Simulation summary

Formula; Symmetry; Case; Functional; Volume [Å³ per atom]; observed
LaYH₆O₆; P6̄, No. 174; -1.2% isotropic strain within the (0001) plane; PET-OMat-S (machine-learned potential); 9.5; -
ordered Sn₀.₅Si₂.₅C; Cm, No. 8; +1.5% isotropic strain within the (001) plane; DFT (r2SCAN); 16.7; -
TaW₃S₆Te₂; P6̄m2, No. 187; +3% isotropic strain within the (0001) plane; PBE+D3(BJ); 20.2; -
Ca2In2O5; Ima2; -1% biaxial strain in the (001) plane; DFT (PBE); 14.4; -
InGaAsSb; R3m, No. 160; -2% isotropic strain within the (0001) plane; PET-OMat-S (machine-learned potential); 29.3; -
Cd₃SSe₂; I4/mmm, No. 139; -; DFT (PBEsol); 21.6; -
wurtzite aluminum nitride; -; +2% isotropic strain within the (0001) plane; SevenNet-0 (machine-learned potential); 10.9; unstrained AlN (P63mc): volume 10.43 Å³/atom (diffraction)
Hf2ZrGeO8; Pmm2; -; DFT (PBE); 11.2; -
HfTi2N3; P-3m1; -; PET-OMAD-S (machine-learned potential); 10.0; -
InB₂N₃; R3̄c, No. 167; -; rev-vdW-DF2; 11.1; -
Zr2Nb3C2N3; R3m; -; DFT (r2SCAN); 11.5; -
BST50; Fm3̄m, No. 225; -1.2% isotropic strain within the (110) plane; CHGNet 0.3.0 (machine-learned potential); 12.5; -
TiWPtAl; P4mm, No. 99; -; TPSS; 15.2; -
AuAg₂Sn; Pmm2, No. 25; -0.8% isotropic strain within the (010) plane; PET-OMAD-S (machine-learned potential); 18.7; -
YSc₂Al₂N₅; R3m, No. 160; -; DFT (PBE); 10.9; -
ordered Ga₀.₂Al₀.₈P; Imm2, No. 44; -; GFN1-xTB (tight binding); 21.6; -
CoPtAl2; P4/mmm; at 6 GPa; PET-OMat-S (machine-learned potential); 12.8; -
ordered GaTe₀.₇₅S₀.₂₅; P3m1, No. 156; -2% isotropic strain within the (0001) plane; PBE+D3; 28.0; -
GeBiSbSe₄; I4̄m2, No. 119; -; PET-OMAD-S (machine-learned potential); 25.9; -
RbBa₄Sb₃O; I4/mcm, No. 140; +2% isotropic strain within the (001) plane; DFT (PBE); 39.0; -
NbRuCo; Imma, No. 74; +2% isotropic strain within the (100) plane; DFT (r2SCAN); 14.2; -
zincblende indium phosphide; -; -; DFT-LDA; 24.7; volume 25.27 Å³/atom (diffraction)
HfV2TiSi8; Cm; +0.5% biaxial strain in the (001) plane; DFT (r2SCAN); 14.2; -
ScCu₂InO₄; P3̄m1, No. 164; +2% isotropic strain within the (0001) plane; DFT (PBE); 14.2; -
AgAlB4C4; P2/m; +0.5% uniaxial strain along [001]; DFT (PBE); 9.7; -
face-centered cubic lead; -; -; DFT (PBE); 32.2; volume 30.33 Å³/atom (diffraction)
Sn₂OF₂; C2/m, No. 12; -; DFT-LDA; 17.2; volume 18.87 Å³/atom (diffraction)
InAlSeTe2; R3m; -; rVV10; 28.6; -
SrSnZr₂O₆; P4/mmm, No. 123; -; SevenNet-0 (machine-learned potential); 14.7; -
NaCl-type tin arsenide; -; pressure: 2 GPa; DFT (PBEsol); 22.7; -
In₂Al₂GaSb₅; C2, No. 5; -; DFT (PBEsol); 30.9; -
HfZrO4; P-4m2; -1.6% biaxial strain in the (110) plane; DFT (PBE); 11.1; -